With r2SCAN, we obtain for Hf2NbGa2 (space group P4/mbm) a mean atomic volume of 18.3 A^3/atom.

Calculations on CaZnSi (space group P63/mmc) with r2SCAN yield a mean atomic volume of 21.0 A^3/atom.

Calculations on Na2CdSi2O6 (space group Pmn2_1) with r2SCAN yield a mean atomic volume of 12.3 A^3/atom.

With r2SCAN, we obtain for IrSbTe (space group P2_1/c) a mean atomic volume of 23.2 A^3/atom.

With r2SCAN, we obtain for MgPd14Zn (space group P4/mmm) a mean atomic volume of 14.8 A^3/atom.

With r2SCAN, we obtain for La8CO4N3 (space group R-3m) a mean atomic volume of 18.1 A^3/atom.

Calculations on LaScAu2Ga2 (space group P-3m1) with r2SCAN yield a mean atomic volume of 21.0 A^3/atom.

With r2SCAN, we obtain for HfCo4As2 (space group P4_2/mnm) a mean atomic volume of 13.2 A^3/atom.

Calculations on NpAmO3 (space group Pnma) with r²SCAN+U yield a mean atomic volume of 15.7 A^3/atom.

Calculations on LiMgIrO4 (space group Imma) with r2SCAN yield a mean atomic volume of 11.0 A^3/atom.

Calculations on Ba4YPt3O12 (space group C2/m) with r2SCAN yield a mean atomic volume of 15.1 A^3/atom.

Calculations on Ca2PdSi2 (space group P4/mbm) with r2SCAN yield a mean atomic volume of 20.3 A^3/atom.

With r2SCAN, we obtain for Sr6Pd2N (space group P2_1/c) a mean atomic volume of 32.5 A^3/atom.

With r2SCAN, we obtain for Y3Rh2Sn3 (space group Cmcm) a mean atomic volume of 23.1 A^3/atom.

With r2SCAN, we obtain for Pd5TeSe8 (space group Cm) a mean atomic volume of 22.0 A^3/atom.

With r2SCAN, we obtain for TiV6W5 (space group Immm) a mean atomic volume of 14.5 A^3/atom.

Experiment gives Fe3Al2Si3 (P-1) a volume of 12.54 Å³/atom (293 K, diffraction). With r2SCAN, we obtain for Fe3Al2Si3 (space group P-1) a mean atomic volume of 12.0 A^3/atom.

Calculations on V6MoGe (space group Cmmm) with r2SCAN yield a mean atomic volume of 13.5 A^3/atom.

With r2SCAN, we obtain for Co7Ni9 (space group Pm-3m) a mean atomic volume of 10.9 A^3/atom.

Calculations on MgZr2Ti (space group P4/mmm) with r2SCAN yield a mean atomic volume of 21.6 A^3/atom.

Calculations on Hf2V4Cu3C3 (space group C2/c) with r2SCAN yield a mean atomic volume of 12.2 A^3/atom.

With r2SCAN, we obtain for Zr4CoPt (space group P4/mcc) a mean atomic volume of 19.3 A^3/atom.

Calculations on Na2PuO4 (space group Pbam) with r²SCAN+U yield a mean atomic volume of 13.5 A^3/atom.

Calculations on CsScP2Se2S5 (space group C2) with r²SCAN+rVV10 yield a mean atomic volume of 26.7 A^3/atom.